Computed values

Within r²SCAN, monoclinic PbSbTe₃ [Cm, No. 8] is found to have a K0 of 32 GPa.
Measurements on Ru2Ir (alloy, P63/mmc) find a bulk modulus of 316 GPa (X-ray diffraction in a diamond anvil cell). orthorhombic Ru₂Ir [Cmcm, No. 63] was studied in GGA-PBEsol, where its K0 equals 362 GPa.
tetragonal ordered Hf₀.₅Zr₀.₅O₂ [P-4m2, No. 115] was studied in r²SCAN, where its K0 equals 195 GPa.
cubic BaTaO₃ [Pm-3m, No. 221] was studied in r²SCAN, where its K0 equals 196 GPa.
rhombohedral TiTa₃O₆ [R-3, No. 148] was studied in r²SCAN+U, where its K0 equals 171 GPa.
Within r²SCAN+rVV10, In3GaS4 [R3m] is found to have a K0 of 32 GPa.
hexagonal Ti₃Ta₂Ge₃ [P6₃/mcm, No. 193] was studied in r²SCAN, where its K0 equals 155 GPa.
Within r²SCAN+rVV10, MgIn2P4 [I-42d] is found to have a K0 of 61 GPa.
hexagonal LiCu₂Sn [P6₃/mmc, No. 194] was studied in r²SCAN, where its K0 equals 86 GPa.
Within r²SCAN+U, tetragonal Zn₃MnO₄ [I-42m, No. 121] is found to have a K0 of 142 GPa.
Within r²SCAN, cubic Si₃(BO₃)₄ [I-43d, No. 220] is found to have a K0 of 25 GPa.
orthorhombic Ba₆Gd₂Te₃O₁₈ [Immm, No. 71] was studied in r²SCAN, where its K0 equals 111 GPa.
Within r²SCAN, Cu4CdZnO8 [I-4] is found to have a K0 of 151 GPa.
Within r²SCAN, tetragonal Cs₂PbGe [P-42c, No. 112] is found to have a K0 of 11 GPa.
Within r²SCAN+rVV10, monoclinic K₂MoO₄ [C2/m, No. 12] is found to have a K0 of 35 GPa.
tetragonal MgGaAlSiN₄ [I-4, No. 82] was studied in r²SCAN+rVV10, where its K0 equals 200 GPa.
Li2SnWN4 [Pmn21] was studied in r²SCAN, where its K0 equals 87 GPa.
Within r²SCAN, Mo2Re2CN [P-6m2] is found to have a K0 of 376 GPa.
Sc7B8O3 [P-3m1] was studied in r²SCAN, where its K0 equals 193 GPa.
Within r²SCAN, Nd3MoCr2B12 [C2/m] is found to have a K0 of 196 GPa.
orthorhombic LaInSb₂ [Pnma, No. 62] was studied in r²SCAN, where its K0 equals 55 GPa.
Within r²SCAN, rhombohedral Cr₃MoO₆ [R3, No. 146] is found to have a K0 of 222 GPa.
Th2C3 [I-43d] was studied in r²SCAN, where its K0 equals 151 GPa.
Within r²SCAN, orthorhombic SrFe₂O₄ [Pnma, No. 62] is found to have a K0 of 169 GPa.
tetragonal LiAuGa₂Te₄ [I-4, No. 82] was studied in r²SCAN+rVV10, where its K0 equals 43 GPa.
Within r²SCAN, Na2YO2F [P-3m1] is found to have a K0 of 76 GPa.
rhombohedral Hf₂CO [R-3m, No. 166] was studied in r²SCAN, where its K0 equals 221 GPa.
Within r²SCAN, Cu7AgP16 [P1] is found to have a K0 of 94 GPa.
When HgS (α (cinnabar), P3121) is measured, the bulk modulus is 19.4 GPa (298 K). Within r²SCAN+rVV10, monoclinic HgS [C2/c, No. 15] is found to have a K0 of 25 GPa.
V8O8(CO2)F8 [P-1] was studied in r²SCAN+U, where its K0 equals 104 GPa.
Within r²SCAN+D4, orthorhombic Y₃N₂F₂ [Cmcm, No. 63] is found to have a K0 of 103 GPa.
kyanite-type Al₂GeO₅ was studied in r²SCAN, where its K0 equals 176 GPa.